{"compound": "BiRuF6", "space_group": "R-3", "system": "substitutional tin on the ruthenium site, substitution level 1/4", "method": "DFT-r2SCAN", "cell spin magnetic moment [Bohr magnetons]": 2, "maximum site-projected spin moment [Bohr magnetons]": 0.490}
{"compound": "LaPdIn4", "space_group": "Cmcm", "method": "HISS", "density of states N(E) averaged over approximately EF ± 0.4 eV [states/eV per atom]": 0.277}
{"compound": "Ta3W3Mo", "space_group": "Cm", "system": "Nb substituting for W (site 1 of 3), 1 in 12", "method": "SG4", "remark": "doubtful: it includes the strain energy of another functional's geometry", "substitutional energy [eV]": 0.01}
{"compound": "Fe2CoB2", "space_group": "P4/mbm", "system": "(101) surface, 7.6 Å film", "method": "DFT-r2SCAN", "calculated band gap [eV]": 0.00}
{"compound": "LaY4Se5", "space_group": "R-3m", "system": "neutral vacant selenium site (site 2 of 3), 30-site supercell, all Δμ = 0 relative to the elemental phases", "method": "DFT-r2SCAN", "ΔEf [eV]": 4.28}
{"compound": "KNaSmTaO5", "space_group": "P4/nmm", "system": "(100) facet, 8.5 Å slab", "method": "DFT-r2SCAN", "maximum site-projected spin moment [Bohr magnetons]": 4.978}
{"compound": "Hf3Nb2C3N2", "space_group": "I4/mmm", "system": "(001) surface, 11.3 Å film", "method": "HSEsol", "calculated band gap [eV]": 0.00}
{"compound": "V2Te3", "system": "two-dimensional (2D) nanosheet", "method": "DFT-HSE06", "density of states N(E) averaged over approximately EF ± 0.4 eV [states/eV per atom]": 0.294}
{"compound": "RhGa4", "space_group": "P-421c", "system": "(110) facet, 10.5 Å slab", "method": "DFT-r2SCAN", "mean nearest-neighbor separation [angstrom]": 2.513, "separation of the film's two opposite outermost atomic planes [angstrom]": 10.06, "minimum distance between any two atoms [angstrom]": 2.441}
{"compound": "stillwellite-type SrBPO5", "space_group": "P3221", "method": "DFT-PBEsol", "volume per atom [Å³ per atom]": 11.5, "expt.": "volume = 11.75 Å³/atom (diffraction)"}
{"compound": "WVS3Se", "space_group": "P3m1", "system": "neutral vacant vanadium site (next to 3 S and 3 Se), periodic cell with 36 atoms", "method": "DFT-r2SCAN", "remark": "doubtful: the cells may differ in a second way, such as a distortion that only some of them made, so their differences needn't come from the stated change", "density of states N(E) averaged over approximately EF ± 0.4 eV [states/eV per atom]": 0.250, "electron spin polarization in an energy window around EF [%]": 3.59, "cell spin magnetic moment [Bohr magnetons]": 3.369}
{"compound": "YPdBi2", "space_group": "P4/nmm", "system": "(100) facet, 9.2 Å slab", "method": "DFT-PBEsol", "density of states N(E) averaged over approximately EF ± 0.2 eV [states/eV per atom]": 0.523}
{"compound": "MoReS4", "space_group": "Cm", "method": "rVV10", "volume per atom [Å³ per atom]": 18.5}
{"compound": "Zn2WO4", "space_group": "C2/c", "system": "(001) facet, 8.7 Å slab", "method": "HISS", "remark": "doubtful: the cells may differ in a second way, such as a distortion that only some of them made, so their differences needn't come from the stated change", "conduction band minimum below the vacuum level [eV]": 3.10}
{"compound": "HfTi2Ru4Al", "space_group": "Pmmm", "method": "MACE-MPA-0 (machine-learned potential)", "bulk modulus K [GPa]": 216}
{"compound": "Y2Sc4Ge3O2", "space_group": "I4/mmm", "system": "neutral hydrogen at an interstitial site, periodic cell with 33 atoms", "method": "DFT-r2SCAN", "largest displacement of a host atom [angstrom]": 0.151}
{"compound": "Zr5Pb3Te", "space_group": "P63/mcm", "system": "neutral vacant zirconium site (7-fold site), periodic cell with 36 atoms", "method": "DFT-r2SCAN", "average outward displacement of the defect's nearest neighbors [angstrom]": -0.073, "largest displacement of a host atom [angstrom]": 0.181}
{"compound": "CaMo2O4", "space_group": "Cmcm", "method": "r2SCAN+D3(BJ)", "density of states N(E) averaged over approximately EF ± 0.4 eV [states/eV per atom]": 0.279}
{"compound": "Ba2Sr2Cu", "space_group": "P4/mmm", "system": "neutral vacant barium site (12-fold site), periodic cell with 30 atoms", "method": "DFT-r2SCAN", "average outward displacement of the defect's nearest neighbors [angstrom]": -0.036, "largest displacement of a host atom [angstrom]": 0.206}
{"compound": "Au2CuSn3", "space_group": "C2/m", "method": "DFT-PBEsol", "density of states N(E) averaged over approximately EF ± 0.4 eV [states/eV per atom]": 0.366, "Hill shear modulus [GPa]": 27.43, "Young's modulus (Voigt–Reuss–Hill average) [GPa]": 74.81, "Poisson's ratio from the Hill-averaged bulk and shear moduli": 0.364, "polycrystalline longitudinal elastic wave velocity vl [km s⁻¹]": 3.463, "polycrystalline shear wave velocity [km s⁻¹]": 1.603}
{"compound": "RbLi2BiCl6", "space_group": "R-3", "system": "(11-20) facet, 9.9 Å slab", "method": "DFT (LDA)", "remark": "doubtful: the cell's symmetry or starting geometry may have kept it from a lower structure", "calculated band gap [eV]": 3.19}
{"compound": "AlB2-type VB2", "space_group": "P6/mmm", "system": "substitutional ruthenium on the vanadium site, substitution level 1/8", "method": "DFT-PBEsol", "substitutional energy [eV]": 3.02}
{"compound": "GeC", "space_group": "P3m1", "method": "TPSS", "calculated maximum bandgap in the neighbourhood of the Fermi energy [eV]": 1.772, "calculated energy of the lowest unoccupied state relative to the highest occupied state [eV]": 1.772}
{"compound": "Ba2SrS3", "space_group": "Immm", "method": "DFT-PBEsol", "remark": "doubtful", "electron effective mass m* [m₀]": 0.42}